| Crystal | Symmetry | Theory | Remark | Result | measured |
|---|---|---|---|---|---|
| V4Si | P42/m | DFT-r2SCAN | the magnetic order is undecided | max. atomic moment 0.08 Bohr magnetons; μ0M 0.05 T; abs(P(EF)) 3 %; FM stabilisation energy against the most favourable competing order 0.0 meV per magnetic atom | - |
| Co-Ni compound Co3Ni4 | Cmcm | DFT-r2SCAN | - | max. atomic moment 2.04 Bohr magnetons; μ0M 1.35 T; abs(P(EF)) 59 %; FM stabilisation energy against the most favourable competing order 16 meV per magnetic atom | - |
| La2NiO5 | P21/c | r²SCAN+U | the magnetic order is undecided | max. atomic moment 1.42 Bohr magnetons; μ0M 0.00 T; abs(P(EF)) 0.00 %; FM stabilisation energy against the most favourable competing order -3 meV per magnetic atom | - |
| CaNiIn2O5 (calcium nickel indium oxide) | P2/m | r²SCAN+U | - | max. atomic moment 1.66 Bohr magnetons; μ0M 0.00 T; FM stabilisation energy against the most favourable competing order -68 meV per magnetic atom | - |
| Cd2VSbO6 | P21/c | r²SCAN+U | the magnetic order is undecided | max. atomic moment 1.55 Bohr magnetons; μ0M 0.20 T; FM stabilisation energy against the most favourable competing order 1 meV per magnetic atom | - |
| MnPdGe2 (manganese palladium germanide) | P-3m1 | DFT-r2SCAN | - | max. atomic moment 3.51 Bohr magnetons; μ0M 0.60 T; abs(P(EF)) 38 %; FM stabilisation energy against the most favourable competing order 7 meV per magnetic atom | - |
| Co-Be-Al compound Co8BeAl5 | Cmmm | DFT-r2SCAN | the magnetic order is undecided | max. atomic moment 1.70 Bohr magnetons; μ0M 0.00 T; abs(P(EF)) 0.00 %; FM stabilisation energy against the most favourable competing order -3.6 meV per magnetic atom | - |
| hexagonal Co2Ge | P63/mmc | DFT-r2SCAN | - | max. atomic moment 1.57 Bohr magnetons; μ0M 0.00 T; abs(P(EF)) 0.00 %; FM stabilisation energy against the most favourable competing order -34 meV per magnetic atom | - |
| LiCrTe2 (lithium chromium telluride) | Fd-3m | r²SCAN+rVV10 | - | max. atomic moment 3.20 Bohr magnetons; μ0M 0.38 T; FM stabilisation energy against the most favourable competing order 11 meV per magnetic atom | LiCrTe2 (P-3m1): ordered moment 2.36 μB (for Cr, 4 K, neutron powder diffraction) |
| Fe2VS4 | P-3m1 | DFT-r2SCAN | - | max. atomic moment 3.31 Bohr magnetons; μ0M 0.00 T; abs(P(EF)) 0.00 % | - |
| LiCoRuO4 (lithium cobalt ruthenium oxide) | P4122 | r²SCAN+U | - | max. atomic moment 2.37 Bohr magnetons; μ0M 0.00 T | - |
| La3Nb2Ge2 (lanthanum niobium germanide) | P4/mmm | DFT-r2SCAN | - | max. atomic moment 0.52 Bohr magnetons; μ0M 0.00 T; abs(P(EF)) 0.00 %; FM stabilisation energy against the most favourable competing order -18 meV per magnetic atom | - |